According to DD-r2SCANH+SOC, LiSn2Br5 [#2] (cell parameters taken from LiSn2Cl5) has a theoretical direct gap E_g,dir of 3.057 eV.

According to GGA-PBEsol, Cd2SnS2Te [#156] has a density of states within about 0.2 eV of the Fermi energy of 0.127 states/eV per atom, a Voigt–Reuss–Hill shear modulus of 24.39 GPa, an E_Hill of 65.03 GPa, a C11 of 97.66 GPa, a C12 of 51.45 GPa and a C13 of 49.16 GPa.

According to r²SCAN, TiZrZn2 [#225] (cell parameters taken from HfZrZn2) (remark: doubtful) has a room-temperature resistivity of 35.1 uOhm cm.

According to PET-OMAD-S (machine-learned potential), Cd3Cu [#25] has a B_0 of 84 GPa.

At the HSE06 level, Mg3ZnO4 [#25] shows a theoretical direct gap E_g,dir of 4.554 eV.

At the PET-OMAD-S (machine-learned potential) level, GeSi3C6 [#8] (under 5 GPa) shows a cell volume per atom of 9.5 Å3/atom.

According to SevenNet-0 (machine-learned potential), La2Au2Zn4InGa [#21] has a Debye temperature (elastic) of 155.0 K.

At the r²SCAN level, MgScTi [#156] (remark: doubtful) shows a room-temperature resistivity of 144.9 uOhm cm.

At the MACE-MPA-0 (machine-learned potential) level, LaAg2Al2 [#139] (+2% [110] uniaxial strain) shows a lowest zone-center optical phonon frequency (negative if imaginary) of 55.48 1/cm.

At the AM05 level, CdN2 [P6/mmm] shows a theoretical electronic band gap of 0.00 eV.

At the GGA-PBEsol level, KRbAuBr3Cl [Pm] shows a lowest zone-center optical phonon frequency (negative if imaginary) of 50.65 1/cm.

According to r²SCAN, Sr3Fe2O5 [#71] (under 6 GPa) has an a of 3.448 angstrom, a b of 3.872 angstrom, a lattice parameter c of 20.34 angstrom, a mass per unit volume of 5.560 g/cc, an average nearest-neighbor distance of 2.113 angstrom and a shortest Fe nearest-neighbour distance of 1.936 angstrom. Experimentally, Sr3Fe2O5 (Immm) has a = 3.517, b = 3.954, c = 20.917 Å (synchrotron powder X-ray diffraction, on the paper's own axes).

According to GGA-PBEsol, HgCu4 [I4/m] has a formation energy from the elements of 0.07 eV atom⁻¹.

According to HISS, Rb5AuI4 [#139] (+0.5% isotropic strain within the (001) plane) has a theoretical direct gap E_g,dir of 3.550 eV.

According to rev-vdW-DF2, K3LaBr6 [#12] has a theoretical direct gap E_g,dir of 4.224 eV.

According to DD-RSH-CAM, NaScH4 [Cmcm] has a theoretical direct gap E_g,dir of 3.789 eV.